First-principles data

We ran DFT (LDA) on a 2D sheet of BiScSe2Te (R3m, #160) (1-layer-thick film) and found that its calculated bandgap energy is 0.7 eV.
When an In atom occupying a Hf lattice site in ordered Hf0.5Zr0.5O2 (Pban, #50) (substituted fraction x = 1/4) is calculated with WC (remark: doubtful: the moment doesn't fit the electron count, so bands are partly filled on this k-mesh), the total spin magnetic moment of the cell is 0.534 μB and the largest local spin magnetic moment μ_spin is 0.025 μB.
We ran MACE-MPA-0+D3(BJ) (machine-learned potential) on a 2D sheet of ordered AlSe0.5S0.5 (P63mc, #186) (2L) and found that its cleavage energy is 0.2 J/m^2.
We ran PBE+D3(BJ) on a 2D sheet of ZrSnSe2S2 (P2/m, #10) (3L) (remark: doubtful) and found that its electron work function is 6.0 eV.
When La substituting for Hf (site 2 of 2) in Hf2GeSiO8 (C2) (1 in 4) is calculated with DFT-PBE (remark: doubtful: it relaxed to a cell whose proportions differ from the given one's by over 8%), the total spin magnetic moment of the cell is 0.999 μB and the largest local spin magnetic moment μ_spin is 0.169 μB.
When Al2B2SbP3 (Fmm2, #42) is calculated with mBJ, the calculated bandgap energy is 0.6 eV.
We ran PBE0 on Ge substituting for Sb in BiSbSe3 (R3m) (1 in 7) (remark: doubtful) and found that its total spin magnetic moment of the cell is 1 μB.
We ran SCAN on AgCuAl3 (P3m1, #156) and found that its density of states within about 0.2 eV of the Fermi energy is 0.265 states/eV per atom.
When a (010)-oriented TiMoPt2Ni2 surface (Cm, #8) (6.8 Å slab) is calculated with DFT-r2SCAN, the density of states within about 0.2 eV of the Fermi energy is 0.997 states/eV per atom.
When AlInGa2Zn2O8 (C2/m) is calculated with r2SCAN+D4, the conduction-band effective mass is 0.27 m_0.
We ran DFT-PBEsol on a (11-20)-oriented GaAlNAs surface (P3m1, #156) (5.3 Å slab) and found that its surface energy is 0.5 J/m^2.
When a (11-20)-oriented GaBSb2 surface (R3m, #160) (6.1 Å slab) is calculated with DFT-PBE, the ionization potential is 4.0 eV.
We ran DFT-PBEsol on P substituting for Si in 2H-SiC (P63mc) (under -0.75% of biaxial strain in the (0001) plane, 1 in 18) and found that its calculated maximum bandgap in the neighbourhood of the Fermi energy is 2.016 eV and its calculated highest occupied to lowest unoccupied eigenvalue gap is 0.000 eV. In the lab, undoped SiC (2H, P63mc) shows a band gap of 3.2 eV.
When In2Sc2Cd2O7N (R3m, #160) (dopants on mutually distant sites) is calculated with HSEsol (remark: doubtful), the calculated maximum bandgap in the neighbourhood of the Fermi energy is 0.361 eV.
When ordered W1.5Mo0.5SO3 (Cm, #8) is calculated with DFT-r2SCAN (remark: doubtful: it includes the strain energy of another functional's geometry), the E_mix (ref. W3MoS8 and W3MoO8, both Imm2) is 46.59 meV per atom.
When a 2D sheet of GeSb2Se2Te2 (R3m, #160) (1-layer-thick film) is calculated with optB88-vdW (remark: doubtful), the electron affinity is 4.9 eV.
When a 2D sheet of AsPTe3 is calculated with DFT-r2SCAN, the ionization potential is 4.6 eV.
We ran RPBE on a (010)-oriented PtPdSi2 surface (Pmc21, #26) (12.0 Å slab) (remark: doubtful: it includes the strain energy of another functional's geometry) and found that its surface energy is 1.8 J/m^2.
We ran revPBE on Y7InO12 (Pm, #6) (remark: doubtful: it includes the strain energy of another functional's geometry) and found that its E_f is -3.1 eV per atom.
When a Te atom occupying a P lattice site in Al3PAs2 (P3m1, #156) (+1.2% biaxial strain in the (0001) plane (cubic {111}), 1 in 4 substituted) is calculated with DFT (LDA), the calculated maximum bandgap in the neighbourhood of the Fermi energy is 0.873 eV and the calculated highest occupied to lowest unoccupied eigenvalue gap is 0.000 eV.
When a (11-20)-oriented PdNiBi2 surface (P-3m1, #164) (6.3 Å slab) is calculated with DFT-PBEsol, the electron work function is 4.5 eV.
When HfZrBr8 (P2) is calculated with PET-OMAD-S+D3(BJ) (machine-learned potential), the E_f is -1.7 eV per atom.
We ran PET-MAD-S 1.6 (machine-learned potential) on zinc-blende GaP (F-43m) and found that its cell volume per atom is 20 A^3/atom. In the lab, it shows a volume of 20.24 Å³/atom (diffraction).
When a 2D sheet of Zn2NCl (P3m1, #156) (3L) is calculated with PBEsol+D3 (remark: doubtful), the electron work function is 3.3 eV.
When γ-Ge3N4 (Fd-3m) is calculated with PET-OMAD-S (machine-learned potential), the E_f is -0.2 eV per atom. When Ge3N4 (phase not stated) is measured, the formation enthalpy is -0.0935 eV/atom (298 K).
We ran HSE06@PBE on a sheet of GaSe (P-6m2) (4 layers) and found that its calculated bandgap energy is 1.8 eV. Experiment gives GaSe (trilayer, P-6m2) a band gap of 2.3 eV (few layers, film, 3 layers, scanning tunnelling spectroscopy).
We ran PBE+D3(BJ) on a neutral O interstitial in WMoS3Se (P3m1) (24-atom cell, from the pure elements) and found that its E_form is 1.6 eV.
We ran PET-OMat-S (machine-learned potential) on a neutral Ga-site vacancy (site 2 of 4) in ScGa2N3 (P3m1, #156) (supercell size: 48 atoms, reference: pure elements) and found that its E_form is 6.6 eV.
We ran DFT-r2SCAN on Ti3Ag (Imm2) (remark: doubtful: it includes the strain energy of another functional's geometry) and found that its mixing energy relative to Ti and Ag in the P63/mmc structure is 102.4 meV per atom.
We ran DFT-PBEsol on a (111)-oriented Fe surface (Fm-3m, #225) (5.9 Å slab) and found that its net spin moment is 1.0 Bohr magnetons per atom.
We ran PBEsol+D3 on the (10-10) surface of AuCuSb2 (P-3m1) (14.8 Å film) and found that its electron work function is 4.3 eV.
We ran DFT-PBE on Ga5AlSbP5 (Cm, #8) (remark: doubtful: the gap is so narrow that the bands may be inverted) and found that its conduction-band effective mass is 0.09 m_0.